DFT results

Formula; Space group; Method; ΔEf [eV per atom]; experiment
tetragonal ThRh2B2C; No. 139; r²SCAN; -0.74; -
hexagonal Al7C3N3; No. 186; r²SCAN; -0.76; -
tetragonal Ba6Zn6ZrS14; No. 140; r2SCAN+rVV10; -1.76; -
orthorhombic CaCl2·2H2O; No. 60; r2SCAN+rVV10; -1.67; formation enthalpy -1403 kJ/mol for CaH4Cl2O2
hexagonal praseodymium bromide; No. 176; r2SCAN+rVV10; -2.19; formation enthalpy -891.4 kJ/mol (298 K)
monoclinic AsTeSe; No. 12; r2SCAN+rVV10; -0.04; -
PON; I212121; r²SCAN; -1.28; PON (alloy, I-42d): formation enthalpy -371.7 kJ/mol, or -1.284 eV/atom (298 K, high-temperature solution calorimetry in sodium molybdate melt)
monoclinic BaNp(PO4)2; No. 15; r²SCAN; -3.07; -
orthorhombic RbVF4; No. 65; r2SCAN+U; -3.19; -
tavorite-type NaFe(SO4)F; -; r2SCAN+U; -2.01; -
cubic Ba2SrSeO6; No. 225; r²SCAN; -2.32; -
Cd4OF6; P42/nmc; r²SCAN; -2.27; -
cubic silver niobate; No. 221; r²SCAN; -2.05; -
orthorhombic BaSr2SnO5; No. 71; r²SCAN; -2.69; -
InGaAl2O6; C2/c; r²SCAN; -2.54; -
Ca2ScOsO6; P21/c; r²SCAN; -2.79; -
Sr6Ti3MoO14; Pmm2; r2SCAN+U; -3.23; -
cubic YGaF6; No. 225; r²SCAN; -3.65; -
trigonal In2VTe4; No. 164; r2SCAN+rVV10; -0.49; -
tetragonal YbBi2O4I; No. 123; r²SCAN; -1.95; -
rhombohedral Bi2Sn3Se6; No. 166; r2SCAN+rVV10; -0.44; -
orthorhombic BiMn2O2(PO4); No. 62; r2SCAN+U; -2.16; -
monoclinic Sc6Te2S; No. 12; r²SCAN; -1.09; -
cubic cobalt diselenide; No. 205; r²SCAN; -0.33; formation enthalpy -92.5 kJ/mol (298.15 K, from cell measurements at 343 to 431 K, electrochemical cell)